- CdCaPH [R-3m]: SevenNet-l3i5 (machine-learned potential) heat of formation -0.56 eV per atom
- BaLaZn2Si2 [P-3m1]: AM05 heat of formation -0.53 eV per atom
- Ga2In2NSb3 [P3m1]: PET-OMAD-S (machine-learned potential) VRH shear modulus G 19.86 GPa, VRH Young's modulus 53.03 GPa, elastic constant C11 76.38 GPa, elastic constant C12 44.83 GPa, elastic constant C13 32.70 GPa, elastic constant C33 111.1 GPa
- La2Al2Se3S [Pm]: r²SCAN average electron effective mass 0.42 mₑ
- TiV2SiC4 [P3m1]: PET-OMAD-S (machine-learned potential) lowest q = 0 optical phonon frequency ν_opt (minus sign if imaginary) 107.6 cm⁻¹
- ZnPtScMg [F-43m]: HSE06 lowest q = 0 optical phonon frequency ν_opt (minus sign if imaginary) 84.65 cm⁻¹
- PtSeO4 [I-4]: HSE06 calculated energy band gap 2.87 eV
- alpha-cristobalite GeO2: LDA average volume per atom 13.8 Å³/atom [lab value: GeO2 (P42/mnm): volume 9.22 Å³/atom (diffraction)]
- TiZr2Te6 [P-3m1]: rVV10 average volume per atom 30.2 Å³/atom
- PtVTa2 [P4/mmm]: PBEsol calculated energy band gap 0.00 eV
- L12 Pd3Fe: WC magnetic moment 1.07 Bohr magnetons per atom [lab value: saturation moment per atom 1 μB (Cu3Au type, approximate value)]
- CuGeF6 [P-1]: sX-LDA magnetic moment 0.12 Bohr magnetons per atom